Computed values

half-Heusler HfNiSi, -3% biaxial strain in the (001) plane by PBEsol (remark: doubtful) -> average ε_∞ 19.85, polarization-averaged long-wavelength refractive index 4.455
cubic CsPbBr3 in Pm-3m, cubic by PBEsol (remark: doubtful) -> average ε_∞ 4.272, polarization-averaged long-wavelength refractive index 2.067
LaSc2S4Br in P4/mmm, +4.5% shear strain between [001] and [100] by PBEsol (remark: doubtful) -> average ε_∞ 6.168, polarization-averaged long-wavelength refractive index 2.484
Bi1 Li3 in P6_3/mmc, hexagonal by PBEsol (remark: doubtful) -> average ε_∞ 9.928
Ca1 O1 by PBEsol -> average ε_∞ 3.847, polarization-averaged long-wavelength refractive index 1.961, birefringence n_∥ − n_⊥ relative to the optic axis 0.000 [measured: electronic permittivity = 3.4 (square of refractive index), refractive index = 1.838 (free lime in clinker)]
Al1 In1 N2 in Pmn2_1, orthorhombic by PBE+D2 (remark: doubtful) -> average ε_∞ 6.120, polarization-averaged long-wavelength refractive index 2.474
Li1 N1 O3 in R-3c, rhombohedral by LDA -> average ε_∞ 2.652, polarization-averaged long-wavelength refractive index 1.629, birefringence n_∥ − n_⊥ relative to the optic axis -0.275 [measured: refractive index = 1.435 (at 589 nm, along c)]
Mg1 O2 Zn1 in R-3m, rhombohedral, -2% uniaxial strain along [0001] by LDA -> average ε_∞ 4.144, polarization-averaged long-wavelength refractive index 2.036, birefringence n_∥ − n_⊥ relative to the optic axis -0.051
Cs1 Cu1 O2 in Cmcm, orthorhombic, +1.5% biaxial strain in the (001) plane by PBEsol (remark: doubtful) -> average ε_∞ 3.939, polarization-averaged long-wavelength refractive index 1.985
Al1 O4 P1 in I-4, tetragonal, -1% biaxial strain in the (001) plane by r2SCAN+D4 -> average ε_∞ 2.110, polarization-averaged long-wavelength refractive index 1.452, birefringence n_∥ − n_⊥ relative to the optic axis 0.006 [measured: unstrained Al1 O4 P1 (P3221): electronic permittivity = 2.35 (along c, optical value quoted from Weber's handbook); unstrained Al1 O4 P1 (berlinite, P3121): refractive index = 1.524 (at 589 nm)]
I1 Tl1 in Fm-3m, cubic, +1% biaxial strain in the (001) plane, other dimensions held by r2SCAN -> average ε_∞ 4.972 [measured: unstrained I1 Tl1 (Cmcm): electronic permittivity = 7.7 (square of refractive index, labelled sodium D line)]
rock-salt AlN, +3.6% shear strain between [001] and [110] by PBEsol -> average ε_∞ 5.163 [measured: unstrained AlN (P63mc): electronic permittivity = 4.6]
Ge1 Mg1 O3 Zn1 in P3m1, trigonal, on the lattice of MgCdZnO3 by PBEsol (remark: doubtful) -> average ε_∞ 5.824
CdGeO3 in R-3c by PBEsol (remark: doubtful) -> average ε_∞ 5.209, polarization-averaged long-wavelength refractive index 2.282
SrTiN2 in P4/nmm by PBEsol (remark: doubtful) -> average ε_∞ 9.730, polarization-averaged long-wavelength refractive index 3.119
GaAl2AsSb2 in Cm by PBEsol (remark: doubtful) -> average ε_∞ 12.87, polarization-averaged long-wavelength refractive index 3.588